{"compound": "ZrSn3Se8", "space_group": "P-3m1, No. 164", "system": "+2.25% shear strain between [11-20] and [0001]", "method": "PBEsol0", "computed E_g [eV]": 1.52}
{"compound": "Z phase (NbCrN)", "system": "+1.6% biaxial strain in the (100) plane", "method": "GGA-PBEsol", "mean density of states in a window of roughly ±0.2 eV centred on E_F [states/eV per atom]": 0.374, "energy relative to the unstrained structure [meV atom⁻¹]": 8.917, "mean in-plane normal stress in the tension-positive convention [GPa]": 8.337}
{"compound": "blue gold (AuIn2)", "method": "GGA-PBEsol", "mean density of states in a window of roughly ±0.2 eV centred on E_F [states/eV per atom]": 0.343, "avg. Fermi velocity v_F [10⁵ m/s]": 11.60}
{"compound": "Hf2PtNiSi4", "space_group": "Pm, No. 6", "system": "-1.5% biaxial strain in the (001) plane", "method": "GGA-PBEsol", "mean density of states in a window of roughly ±0.2 eV centred on E_F [states/eV per atom]": 0.269, "energy relative to the unstrained structure [meV atom⁻¹]": 4.713, "mean in-plane normal stress in the tension-positive convention [GPa]": -3.516}
{"compound": "MgSnAs2", "space_group": "Cm, No. 8", "method": "PET-MAD-S 1.6 (machine-learned potential)", "remark": "without LO-TO splitting", "highest-frequency Γ mode without LO–TO splitting [cm-1]": 322}
{"compound": "nickel tungstate", "space_group": "P2/c, No. 13", "method": "GGA-PBEsol", "maximum site-projected spin moment [μ_B]": 1.506, "experimental value": "ordered moment = 2.25 μB (single crystal, for Ni, single-crystal neutron diffraction)"}
{"compound": "ordered HfSn0.5Ge0.5O4", "space_group": "Cmmm, No. 65", "method": "SG4", "remark": "without LO-TO splitting", "highest-frequency Γ mode without LO–TO splitting [cm-1]": 781}
{"compound": "Ba2YAuO6", "space_group": "P4/mmm, No. 123", "system": "P4/mmm order with 33% unlike pairs", "method": "HISS", "mean density of states in a window of roughly ±0.4 eV centred on E_F [states/eV per atom]": 0.316}
{"compound": "TiNbSi4", "space_group": "F222, No. 22", "system": "-2.4% uniaxial strain along [010]", "method": "MACE-MPA-0 (machine-learned potential)", "energy relative to the unstrained structure [meV atom⁻¹]": 7.867, "uniaxial stress σ (positive in tension) [GPa]": -7.321}
{"compound": "NdCuGa3", "space_group": "I4mm, No. 107", "method": "r²SCAN", "V/N [Å3/atom]": 18.4, "experimental value": "volume = 18.39 Å³/atom (293 K, diffraction)"}
{"compound": "Co2Pt6Ni", "space_group": "Fmmm", "method": "EAM (force field)", "V/N [Å3/atom]": 13.6}
{"compound": "Fe13Ga3", "space_group": "Amm2, No. 38", "method": "PET-OMat-S (machine-learned potential)", "V/N [Å3/atom]": 12.0}
{"compound": "SnGeSeTe", "space_group": "Pm", "method": "r²SCAN+rVV10", "shortest Ge–neighbor distance in the first coordination shell [Å]": 2.521, "largest Ge–ligand distance in the first coordination shell [Å]": 2.762}
{"compound": "InSbSe4", "space_group": "P-1, No. 2", "method": "HSE", "computed E_g [eV]": 0.00}
{"compound": "CaAl2As2", "space_group": "R-3m", "method": "GGA-PBEsol", "V/N [Å3/atom]": 23.0}
{"compound": "Rb2GeSe2O8", "space_group": "R-3m, No. 166", "method": "r²SCAN", "K_0 [GPa]": 47}
{"compound": "W4NiGaS8", "space_group": "F-43m, No. 216", "method": "GGA-PBEsol", "shear modulus (VRH average) [GPa]": 41.13, "VRH-averaged elastic modulus E [GPa]": 112.9, "C11 [GPa]": 194.6, "C12 [GPa]": 124.4, "C44 [GPa]": 45.74, "ν (Hill average)": 0.373}
{"compound": "ordered In0.5Al0.5P0.25As0.75", "space_group": "Cmmm, No. 65", "system": "at 4 GPa", "method": "HSE", "mean density of states in a window of roughly ±0.2 eV centred on E_F [states/eV per atom]": 0.363}
{"compound": "Pt2Cu4Al", "space_group": "C2/m, No. 12", "method": "GGA-PBEsol", "theoretical density [g/cm^3]": 12.33, "average nearest-neighbor distance [Å]": 2.503, "unit-cell parameter a [Å]": 10.89, "cell parameter along the b axis [Å]": 2.754, "lattice parameter c [Å]": 6.463, "β angle of the conventional unit cell [°]": 111.0}
{"compound": "Si3Ge2Sn", "space_group": "I-4m2", "method": "r²SCAN", "C13 [GPa]": 49.65, "C33 [GPa]": 131.5, "C44 [GPa]": 62.78, "ν (Hill average)": 0.220, "Vickers hardness H_V from an empirical formula [GPa]": 8.020, "polycrystalline longitudinal elastic wave velocity v_l [km/s]": 5.950}
{"compound": "SbNO", "space_group": "I212121", "system": "-4.5% uniaxial strain along [001]", "method": "DFT-LDA", "hole conductivity effective mass (directional harmonic mean) [mₑ]": 1.839, "energy relative to the unstrained structure [meV atom⁻¹]": 1.325, "uniaxial stress σ (positive in tension) [GPa]": -0.494}
{"compound": "CaMg5As4", "space_group": "P-3m1", "system": "+2% biaxial strain in the (0001) plane", "method": "HSE", "computed E_g [eV]": 1.43}
{"compound": "MgCd3Zn2Te6", "space_group": "Cm, No. 8", "method": "r²SCAN", "V/N [Å3/atom]": 32.7}
{"compound": "GaTaO4", "space_group": "P1", "method": "GW (G₀W₀@r²SCAN)", "computed E_g [eV]": 4.89, "experimental value": "GaTaO4 (P2/c): band gap = 4.61 eV (powder, diffuse reflectance)"}